Calculated properties

Ru5Ge (P2/m, no. 10), +2% uniaxial strain along [010] by PBEsol (remark: doubtful: it relaxed to a cell whose proportions differ from the given one's by over 8%) -> density of states N(E) averaged over approximately E_F ± 0.2 eV 1.058 states/eV per atom, strain energy per atom 4.197 meV atom⁻¹, stress along the uniaxial loading direction (positive for tension) 5.056 GPa
AlWNb (I4mm, no. 107) by rev-vdW-DF2 -> density of states N(E) averaged over approximately E_F ± 0.2 eV 0.476 states/eV per atom, Fermi velocity averaged over the Fermi surface 3.991 10⁵ m/s
GeBi4Te7 (P-3m1), +3% shear strain between [1-100] and [0001] by B3PW91 -> theoretical band-gap energy 1.3 eV [measured: unstrained GeBi4Te7 (layered, alternating Bi2Te3 quintuple and GeBi2Te4 septuple layers, PbBi4Te7 type, P-3m1): band gap 0.17 eV (single crystal, 23 K, ARPES)]
gamma-CuTi-type AgTi by PBEsol -> density of states N(E) averaged over approximately E_F ± 0.2 eV 0.464 states/eV per atom, Fermi velocity averaged over the Fermi surface 3.967 10⁵ m/s
PtVTe4 (P-3m1, no. 164) by r2SCAN+rVV10 -> average volume per atom 26 A^3/atom
scheelite-type HfSiO4 (I4_1/a, no. 88), +1.2% biaxial strain in the (110) plane by PBEsol -> frequency of the lowest Γ-point optical mode (negative values denote imaginary frequencies) 141.0 cm^-1, mean electronic dielectric constant ε_∞ 4.375, orientationally averaged refractive index in the long-wavelength limit 2.092 [measured: unstrained HfSiO4 (phase not stated): electronic permittivity 3.8]
TiNi2 (Cmcm), +2% uniaxial strain along [010], other dimensions held by SevenNet-0 (machine-learned potential) (remark: without LO-TO splitting) -> maximum zone-center phonon frequency (no LO-TO splitting) 267 cm^-1
In2Te5 (I4/m) by PBE0-1/3 -> theoretical direct gap E_g,dir 2.834 eV